First-principles data

InCuAg₂ (P3m1); RPBE; density of states within about 0.2 eV of the Fermi level: 0.269 states/eV per atom; mean Fermi velocity: 10.69 10⁵ m/s
ordered Sn₂.₅Ge₀.₅C₂ (R3m); PBEsol; density of states within about 0.2 eV of the Fermi level: 0.321 states/eV per atom
CdSe (Fm-3m), +3.6% uniaxial strain along [111], other dimensions held; PBEsol (remark: doubtful); density of states within about 0.2 eV of the Fermi level: 0.172 states/eV per atom
FeRuBi₂O₆ (R3), -0.8% [0001] uniaxial strain; PBE (remark: doubtful); density of states within about 0.2 eV of the Fermi level: 0.729 states/eV per atom; spin polarisation near the Fermi level: 27.88 %; energy relative to the unstrained cell: -3.281 meV/atom
beta-strontium disilicide, +1.5% biaxial strain in (001), no Poisson relaxation; LDA (VWN); density of states within about 0.2 eV of the Fermi level: 0.294 states/eV per atom
CuPt (P3m1), +1.5% (0001) biaxial strain; RPBE; density of states within about 0.2 eV of the Fermi level: 0.584 states/eV per atom
Ag7In3 (P3m1), -0.75% biaxial strain in the (0001) plane; LDA; density of states within about 0.2 eV of the Fermi level: 0.311 states/eV per atom; mean in-plane stress, positive in tension: -1.457 GPa
CuGe3Te4 (Cmmm), at 8 GPa; r²SCAN; density of states within about 0.2 eV of the Fermi level: 0.328 states/eV per atom
NiCoV₆ (Pm3̄); PBE; density of states within about 0.2 eV of the Fermi level: 1.055 states/eV per atom
FeRuV₂ (P4/mmm), +1.6% biaxial strain in (100), no Poisson relaxation; PBE; density of states within about 0.2 eV of the Fermi level: 1.174 states/eV per atom; spin polarisation near the Fermi level: 40.15 %; largest spin moment on one atom: 1.513 μB
Ni6MgAlC2 (P4/mmm), at 5 GPa; r²SCAN; density of states within about 0.2 eV of the Fermi level: 0.509 states/eV per atom
Co₄N (tetracobalt nitride) (Pm3̄m); r²SCAN; density of states within about 0.2 eV of the Fermi level: 0.976 states/eV per atom; spin polarisation near the Fermi level: -79.95 %; largest spin moment on one atom: 2.091 μB [lab value: Co4N (Pm-3m): ordered moment 1.43 μB (film, for Co, 300 K, XMCD)]
ZrGeN₂ (P4/mmm); r²SCAN; density of states within about 0.2 eV of the Fermi level: 0.367 states/eV per atom; mean Fermi velocity: 7.005 10⁵ m/s
1T-TaSe2 (P-3m1); rev-vdW-DF2; density of states within about 0.2 eV of the Fermi level: 0.484 states/eV per atom; mean Fermi velocity: 5.668 10⁵ m/s
Al₃Ag (Cmmm); PBE; density of states within about 0.2 eV of the Fermi level: 0.358 states/eV per atom; Drude plasma energy (mean over directions): 9.638 eV; resistivity times mean free path, ρλ (mean over directions): 7.056 10⁻¹⁶ Ω m²
SnNiCuCo (F4̄3m); PBE; density of states within about 0.2 eV of the Fermi level: 0.871 states/eV per atom; mean Fermi velocity: 3.476 10⁵ m/s; spin polarisation near the Fermi level: -27.90 %; largest spin moment on one atom: 0.506 μB